First-principles data

Crystal & Symmetry & Case & Functional & Remark & Theoretical band gap [eV] & measured \\
\hline
ordered In$_{0.2}$Ga$_{0.8}$P & I$\bar{4}$ & - & SCAN+rVV10 & - & 1.9 & - \\
ordered K$_{0.5}$Rb$_{1.5}$BrClF$_{2}$ & Amm2 & - & DD-r²SCANH & - & 6.1 & - \\
ZrGeO4 & I41/a & - & HSE06 & - & 5.8 & - \\
beta-TeO$_{3}$ & - & +2% [0001] uniaxial strain & M06-SX & - & 3.2 & unstrained TeO3 (VF3-type rhombohedral (phase I, beta-TeO3), R-3c): band gap 3.25 eV (powder) \\
IrInS & Pmn2$_{1}$ & - & HSE06 & - & 1.0 & - \\
IrRhPt$_{10}$ & C2/m & (001)-plane biaxial strain: +1.5% & r²SCAN+SOC & - & 0.0 & - \\
Cd4SnSe5 & I4/mmm & -2% uniaxial strain along [110] & HSE06 & - & 0.0 & - \\
Ba2CrNbO6 & Fm-3m & - & HSE06 & not the ground state & 3.5 & - \\
BeZnTe$_{2}$ & P3m1 & (0001)-plane biaxial strain: -0.75% & HSE06 & - & 2.5 & - \\
Rb4HFBr2 & P2/m & - & HSE06 & - & 4.7 & - \\
PtSeSO8 & Cm & +1.6% biaxial strain in the (010) plane, other dimensions held & HISS & - & 4.5 & - \\
NaBaSb & P4/nmm & on the lattice of NaBaAs & HSE06 & - & 0.6 & - \\
K$_{3}$Sc$_{3}$Te$_{5}$Se & Cm & - & HSE06 & - & 1.7 & - \\
CdGa2Se3Te & P1 & - & DD-RSH-CAM & - & 2.4 & - \\
CaMn$_{2}$P$_{2}$ & P$\bar{3}$m1 & - & LDA & - & 0.0 & - \\
Ga2BrCl & Amm2 & - & HSE06+D3(BJ) & doubtful: it relaxed to a cell whose proportions differ from the given one's by over 8% & 1.3 & - \\
Pb$_{3}$SnTe$_{4}$ & P4/mmm & - & GW (G0W0@r²SCAN) & - & 0.7 & - \\
Ti3TeS5 & Cm & - & HSE06+D3(BJ) & doubtful & 0.4 & - \\
BaSi$_{2}$ & P6/mmm & +1% axial strain along [11$\bar{2}$0] at fixed cross-section & revTPSS & - & 0.0 & unstrained BaSi2 (orthorhombic, BaSi2 type, Pnma): band gap 1.3 eV (300 K, indirect; one of two listed values) \\
Hf$_{2}$SnSSe$_{5}$ & P3m1 & - & HISS & - & 1.4 & - \\
W3Ti & Pmm2 & on the lattice of W3Mo & HSE06 & - & 0.0 & - \\
zinc blende MgTe & - & (001)-plane biaxial strain: +0.8% & HSE06 & - & 3.2 & unstrained MgTe (F-43m): band gap 3.6 eV \\
K2NiF4-type Rb$_{2}$ZnF$_{4}$ & - & - & HSE06 & - & 6.7 & - \\
Pb$_{2}$CaMoO$_{6}$ & C2/m & at the lattice parameters of Ba$_{2}$CaMoO$_{6}$ & HISS & - & 2.7 & - \\